Calculated properties

1. TaW2NbC3 (Cm): PET-OMat-S (machine-learned potential) mean atomic volume 11.9 Å3/atom
2. copper, neutral H_{i} center, 27-atom simulation cell, with respect to the elemental phases: r2SCAN E_f 0.50 eV
3. Cs4Pb2SnGeI12 (Pm): SevenNet-0 (machine-learned potential) enthalpy of formation -1.13 eV atom⁻¹
4. ScInN2, (110) film, about 9 Å thick ({100} on the underlying cubic axes), with Ga for the outermost Sc: PBE (remark: doubtful) electron work function 4.52 eV
5. GeSi2 (Pm), neutral Ge vacancy (site 2 of 4), 24-atom cell: PBE calculated highest occupied to lowest unoccupied eigenvalue gap 0.000 eV
6. ordered In0.2Ga0.6Al0.2P0.8As0.2 (Cm): PET-OMat-S+D3(BJ) (machine-learned potential) enthalpy of formation -0.36 eV atom⁻¹
7. Be2Zn3Se2Te3 (Cm), Bi_{Te} center (site 2 of 3), substitution level 1/9: r2SCAN cell parameter a 7.027 angstrom, lattice constant b 4.060 angstrom, unit-cell parameter c 16.96 angstrom, mean distance between the dopant and its 4 nearest neighbours 2.619 angstrom, relative variation of the volume per atom 0.180 %
8. Pd5PtGe3 (Amm2), (010) surface, 11.5 Å film: vdW-DF-cx D(E) averaged from about 0.2 eV below to about 0.2 eV above E_F 0.292 states/eV per atom
9. ordered In0.2Ga0.8As(100) slab (Imm2), slab thickness = 8.3 Å: WC conduction band minimum below the vacuum level 3.78 eV
10. rhombohedral germanium telluride(11-20) slab, slab thickness = 6.2 Å: HSE06@PBE calculated VBM–CBM gap 0.79 eV; vs measured: bulk GeTe (R3m): optical gap = 0.5 eV
11. TiW(100) slab (Cmmm), slab thickness = 11.0 Å: PBEsol surface energy γ 2.89 J/m2
12. ordered Ge0.5Si2.5N4 (R-3m), O_{N} center (next to 4 Si), substitution level 1/16: r2SCAN+D3(BJ) (remark: doubtful: it includes the strain energy of another functional's geometry) substitution energy 0.09 eV
13. ordered InSb0.25As0.75 (P-43m): PET-OMat-S (machine-learned potential) mean atomic volume 31.3 Å3/atom
14. CSi11 (Pmm2): r2SCAN mean atomic volume 18.2 Å3/atom
15. NbW (Cmme), (010) surface, 4.5 Å film: PBE electron work function 4.68 eV
16. alpha-beryllium oxide(11-20) slab, slab thickness = 13.5 Å: Tersoff (force field) surface energy γ 0.87 J/m2
17. TiSnAs2Te2(100) slab (Imm2), slab thickness = 5.5 Å: PBE D(E) averaged from about 0.2 eV below to about 0.2 eV above E_F 0.585 states/eV per atom
18. LiMoC2(11-20) slab (R-3m), slab thickness = 6.1 Å: PBEsol surface energy γ 1.21 J/m2
19. TiSnSi2O8 (Pm): SevenNet-0 (machine-learned potential) mean atomic volume 9.8 Å3/atom
20. R8 silicon (R-3): PBEsol cell parameter a 9.380 angstrom, unit-cell parameter c 5.610 angstrom, crystal density 2.618 g cm⁻³, average distance from each atom to its closest neighbor 2.362 angstrom, minimum interatomic distance excluding H atoms 2.362 angstrom; vs measured: Si (Fd-3m): density = 2328 kg/m³, or 2.328 g/cm³ (300 K, n-type)
21. WC-type niobium nitride (P-6m2), C_{N} center, 12.5% C-doped, under -0.5% (0001) epitaxial strain: LDA (remark: doubtful) D(E) averaged from about 0.4 eV below to about 0.4 eV above E_F 0.253 states/eV per atom
22. HfGeSi4N8 (I-4): PBE (remark: doubtful: the cell and its end members may not have kept one structure) E_mix (ref. GeSi2N4 and HfSi2N4, both I-42d) 53.66 meV/atom
23. ZrSi2-type hafnium disilicide(001) slab, slab thickness = 7.3 Å: vdW-DF electron work function 4.13 eV; vs measured: HfSi2 (Cmcm): work function = 4.51 eV (298 K)
24. rubidium germanium chloride (P2_1/m): PBEsol cell parameter a 5.712 angstrom, lattice constant b 6.965 angstrom, unit-cell parameter c 7.903 angstrom, crystal density 2.911 g cm⁻³, average distance from each atom to its closest neighbor 2.529 angstrom, conventional-cell β 106.3 deg; vs measured: a = 7.988, b = 6.941, c = 5.8 Å (diffraction, on the paper's own axes)
25. WMo2S2Se4 (Cm): PET-OMAD-S+D3(BJ) (machine-learned potential) mean atomic volume 17.9 Å3/atom
26. c-boron nitride: GFN1-xTB (tight binding) G_VRH 359.3 GPa, E_VRH 824.6 GPa, single-crystal elastic constant C11 752.0 GPa, single-crystal elastic constant C12 208.6 GPa, single-crystal elastic constant C44 433.3 GPa, Hill-averaged Poisson ratio 0.147; vs measured: shear modulus = 399 GPa (zincblende, single crystal, Brillouin scattering), Young's modulus = 850 GPa (cubic, ceramic, 298 K), C11 = 820 GPa (cubic, 298 K), C12 = 190 GPa (cubic (c-BN)), C44 = 480 GPa (cubic), Poisson's ratio = 0.12 (cubic)
27. cobalt aluminide(11-20) slab (P-6m2), slab thickness = 5.4 Å: MEAM (force field) surface energy γ 1.97 J/m2
28. Pt2Pd4GeSi2 (Amm2): SevenNet-l3i5 (machine-learned potential) G_VRH 31.40 GPa, E_VRH 88.72 GPa, Hill-averaged Poisson ratio 0.413, longitudinal acoustic velocity (polycrystalline average) 4.267 km s⁻¹, transverse sound velocity v_t of the polycrystalline aggregate 1.646 km s⁻¹, Θ_D (elastic) 225.1 K
29. Hg3S2Te (P3m1), neutral Hg_{Te} center, 24-atom simulation cell, with respect to the elemental phases: LDA (remark: doubtful: it includes the strain energy of another functional's geometry) E_f 1.29 eV
30. B2 CoTi(110) slab, slab thickness = 6.3 Å: vdW-DF2 (remark: doubtful: it includes the strain energy of another functional's geometry) surface energy γ 1.72 J/m2
31. CsYAg8(010) slab (C2/m), slab thickness = 4.7 Å: PBE surface energy γ 0.53 J/m2
32. ordered Na0.5Li0.5Cl0.5Br0.5 (R3m), neutral Vac_{Br} center, 28-atom simulation cell, with respect to the elemental phases: MACE-MPA-0 (machine-learned potential) E_f 3.01 eV